Compound	Space group	Case	Functional	Calculated E_g [eV]	experiment
Cu3BrI2	No. 8	Cm-type ordering	HSEsol	2.2	-
AlGaO3 (aluminum gallium oxide)	No. 161	+2% biaxial (11-20) strain at constant perpendicular cell length	HSE06@PBE	5.2	AlGaO3 (alloy, R-3c): band gap = 6.45 eV (film, XPS energy-loss onset)
Hf2CN	P2/m	-	LDA	0.0	-
tetragonal BiOBr	-	-	r²SCAN+D4	2.6	band gap = 2.77 eV
Rb2PtC2 (rubidium platinum carbide)	No. 164	keeping the Cs2PtC2 lattice	LDA	0.9	-
In3GaO6 (indium gallium oxide)	No. 146	+1.6% biaxial strain parallel to (10-10)	HSE06@PBE	2.8	-
NbS2	-	sheet	PBEsol	0.0	-
In2SeS	No. 186	at p = 2 GPa	PBE+D3(BJ)	0.7	-